Calculated properties

According to DFT-r2SCAN, MgIrSn2 [Cmcm, #63] (ε_[001] = +3%, uniaxial) has a V/N of 20.7 Å³/atom.
At the DFT-HSE06 level, PdCo3GeSi3 [R3] (at 5 GPa) shows a computed VBM–CBM gap of 0.00 eV.
At the DFT-PBEsol level, RuFeIr4 [Pmmm, #47] shows a magnetic moment of 0.32 μB/atom.
At the DFT-HSE06 level, BeCu2GeS4 [Aem2, #39] shows a density of 4.024 g cm⁻³, an average nearest-neighbour interatomic distance of 2.172 Å, a lattice constant a of 7.398 Å, a b of 7.361 Å and a lattice constant c of 10.21 Å.
According to MACE-MPA-0 (machine-learned potential), Fe2Al2Si [P-3m1, #164] has a K0 of 142 GPa.
According to DFT-PBEsol, ordered Hg0.25Zn0.75Se0.75Te0.25 [P3m1, #156] has a formation energy of -0.45 eV per atom.
According to DFT-r2SCAN, Ba2LaIrO6 [C2/m, #12] (+1% biaxial strain parallel to (001)) has a density of states N(E) averaged over approximately EF ± 0.2 eV of 0.359 states/eV per atom, a spin polarization near the Fermi level of -100 %, a maximum site-projected spin moment of 1.202 Bohr magnetons, a strain energy per atom of 1.229 meV per atom and an average in-plane stress (σxx + σyy)/2 (tensile > 0) of 1.386 GPa.
According to DFT-HSE06, BaHfAs2O8 [C2/m, #12] has a computed VBM–CBM gap of 6.06 eV.
According to AM05, Hg2InAlCl4 [Cm] (remark: doubtful: it relaxed to a cell whose proportions differ from the given one's by over 8%) has a formation energy of -1.05 eV per atom.
According to DFT-PBEsol, CsRbRhCl4Br2 [I-4m2, #119] has a V/N of 28.6 Å³/atom.
At the DFT (LDA) level, VMn2Si [P4/mmm, #123] (+3% biaxial strain parallel to (001)) shows a density of states N(E) averaged over approximately EF ± 0.2 eV of 0.880 states/eV per atom, a mean Fermi speed of 2.375 10⁵ m/s, a spin polarization near the Fermi level of -32.20 % and a maximum site-projected spin moment of 0.434 Bohr magnetons.
According to DFT-PBEsol, HfMo5 [Cmmm, #65] has a Debye characteristic temperature from elastic data of 402.2 K.
At the WC level, NaLiGeTeO6 [R3, #146] shows a CBM effective mass of 0.49 m₀.
At the DFT-PBEsol level, KYS2 [P63/mmc, #194] shows a density of 3.185 g cm⁻³, an average nearest-neighbour interatomic distance of 2.841 Å, a lattice constant a of 3.988 Å, a lattice constant c of 14.55 Å and a mean distance d_avg of the 6 nearest atoms from the Y site of 2.736 Å.
At the DFT-r2SCAN level, Sr2CoH5 [I4mm, #107] (in the Sr2IrH5 lattice) shows a K0 of 33 GPa.
According to SevenNet-0 (machine-learned potential), MoPt5Cu4 [P4/mmm, #123] (-2% biaxial strain parallel to (001)) has a strain energy per atom of 10.04 meV per atom and an average in-plane stress (σxx + σyy)/2 (tensile > 0) of -5.877 GPa.
According to DFT-PBEsol, PbHg4Se2Te3 [C2/m, #12] has a density of 9.722 g cm⁻³, an average nearest-neighbour interatomic distance of 2.927 Å, a lattice constant a of 13.93 Å, a b of 4.189 Å, a lattice constant c of 10.34 Å and a β angle of the conventional unit cell of 118.6 °.
According to revTPSS, CuCdAlSe3 [Cm] (on the lattice of CuCdAlS3) has a computed smallest direct gap of 0.950 eV.
According to TM, YNiAg [Pmma, #51] has a formation energy of -0.21 eV per atom.
According to DFT-r2SCAN, IrRuNiSi3 [Pm] has a formation energy of -0.49 eV per atom.
At the SCAN+rVV10 level, InAl6Sb7 [R3, #146] (remark: doubtful: it includes the strain energy of another functional's geometry) shows a formation energy of -0.18 eV per atom.
At the PET-OMat-S (machine-learned potential) level, MgZnHg4S2Se4 [Cm, #8] shows a polycrystalline shear modulus in the Voigt-Reuss-Hill approximation of 16.06 GPa, a VRH Young's modulus of 43.24 GPa, a Hill-averaged Poisson ratio of 0.346, a speed of sound (longitudinal, polycrystalline) of 3.263 km/s, a transverse sound velocity vt of the polycrystalline aggregate of 1.582 km/s and a Debye characteristic temperature from elastic data of 175.5 K.
At the mBEEF level, Ta4SnC2Se [P-6m2, #187] shows a formation energy of -0.42 eV per atom.
At the rVV10+SOC level, NdOI [P4/nmm, #129] (remark: doubtful: the gap is so narrow that the bands may be crossed or inverted) shows a computed VBM–CBM gap of 0.05 eV.
At the vdW-DF-cx level, CuAlSe2 [R3m] shows a V/N of 22.4 Å³/atom. When CuAlSe2 (I-42d) is measured, the volume is 21.54 Å³/atom (diffraction).
At the DFT-r2SCAN level, Ni7Cu2 [P-62m, #189] (remark: doubtful) shows a formation energy of 0.10 eV per atom.
At the DFT-HSE06 level, HfTi2Fe3Ir3Ga3 [Imm2, #44] shows a computed smallest direct gap of 1.281 eV.
According to DFT-PBEsol, Ba2AuNiSb2 [P-6m2] has a V/N of 28.8 Å³/atom.
At the SCAN level, BaAlInPo4 [P4222, #93] (remark: doubtful: it includes the strain energy of another functional's geometry) shows a formation energy of -0.64 eV per atom.
At the rVV10 level, C12H8AuN5O3 [C2, #5] (-0.75% biaxial strain parallel to (001)) shows a strain energy per atom of 0.222 meV per atom and an average in-plane stress (σxx + σyy)/2 (tensile > 0) of -0.304 GPa.
According to PBEsol+DMFT, Ti2SbBi [R-3m] has a largest long-lived d-shell local moment in the paramagnetic state of 0.312 Bohr magnetons, an instantaneous d-shell moment (maximum over sites) of 1.703 Bohr magnetons and a m*/m_band of 1.347.
At the DFT-PBEsol level, Ag2ZnSnS3Te [Cm] (+3% shear strain between [100] and [010]) shows a strain energy per atom of 0.588 meV per atom and a shear stress component of 0.260 GPa.